Calculated properties

According to DFT-LDA, rhombohedral P₄Te₃ (R-3m) (remark: without LO-TO splitting) has a highest phonon wavenumber at q = 0 (without LO–TO splitting) of 321 1/cm.
At the GGA-PBEsol level, B19 TiPt (Pmma) (+1% biaxial strain in the (001) plane) (remark: without LO-TO splitting) shows a highest phonon wavenumber at q = 0 (without LO–TO splitting) of 245 1/cm.
According to BEEF-vdW, trigonal Mg₃Ir₂ (P-3m1) (remark: without LO-TO splitting) has a highest phonon wavenumber at q = 0 (without LO–TO splitting) of 325 1/cm.
At the EAM (force field) level, Heusler TiCo2Al (Fm-3m) (+3.6% biaxial strain in the (001) plane, other dimensions held) (remark: without LO-TO splitting) shows a highest phonon wavenumber at q = 0 (without LO–TO splitting) of 242 1/cm.
According to GGA-PBEsol, monoclinic In₂C₃N₆ (C2/m) (using the Y₂C₃N₆ cell parameters) (remark: without LO-TO splitting) has a highest phonon wavenumber at q = 0 (without LO–TO splitting) of 2017 1/cm.
At the MACE-MPA-0 (machine-learned potential) level, tetragonal Ni₂PtPdGeSi (P4mm) (-2.4% axial strain along [110] at fixed cross-section) (remark: without LO-TO splitting) shows a highest phonon wavenumber at q = 0 (without LO–TO splitting) of 404 1/cm.
At the GGA-PBEsol level, tetragonal Al₃RhRu₄Ti₂ (P4mm) (remark: without LO-TO splitting) shows a highest phonon wavenumber at q = 0 (without LO–TO splitting) of 378 1/cm.
At the GFN1-xTB (tight binding) level, rhombohedral GeBi₂Te₄ (R-3m) (using the SnBi₂Te₄ cell parameters) (remark: without LO-TO splitting) shows a highest phonon wavenumber at q = 0 (without LO–TO splitting) of 183 1/cm. Experiment gives unstrained GeBi2Te4 (R-3m) a highest zone-centre phonon of 152 cm⁻¹ (single crystal, 300 K, Raman scattering).
According to GGA-PBEsol, orthorhombic BiAuK₂ (Cmcm) (remark: without LO-TO splitting) has a highest phonon wavenumber at q = 0 (without LO–TO splitting) of 155 1/cm.
At the BEEF-vdW level, 1T-VSe₂ (under +4.5% shear between [1-100] and [11-20]) (remark: without LO-TO splitting) shows a highest phonon wavenumber at q = 0 (without LO–TO splitting) of 319 1/cm.
At the PET-MAD-S 1.6 (machine-learned potential) level, Ti5InAl4 (P4/mmm) (remark: without LO-TO splitting) shows a highest phonon wavenumber at q = 0 (without LO–TO splitting) of 328 1/cm.
At the rVV10 level, Al2N (R-3m) (remark: without LO-TO splitting) shows a highest phonon wavenumber at q = 0 (without LO–TO splitting) of 571 1/cm.
According to GGA-PBEsol, orthorhombic Pd₂V (Cmcm) (remark: without LO-TO splitting) has a highest phonon wavenumber at q = 0 (without LO–TO splitting) of 233 1/cm.
At the HSE level, trigonal Zn₂AgAu₂Ca (P-3m1) ((0001)-plane biaxial strain: -3%) (remark: without LO-TO splitting) shows a highest phonon wavenumber at q = 0 (without LO–TO splitting) of 195 1/cm.
According to Stillinger-Weber (force field), rhombohedral Zn₄CdSe₄Te (R3m) ((11-20)-plane biaxial strain: -0.8%) (remark: without LO-TO splitting) has a highest phonon wavenumber at q = 0 (without LO–TO splitting) of 329 1/cm.
At the rev-vdW-DF2 level, tetragonal Ru₂TaZr (P4/mmm) (remark: without LO-TO splitting) shows a highest phonon wavenumber at q = 0 (without LO–TO splitting) of 207 1/cm.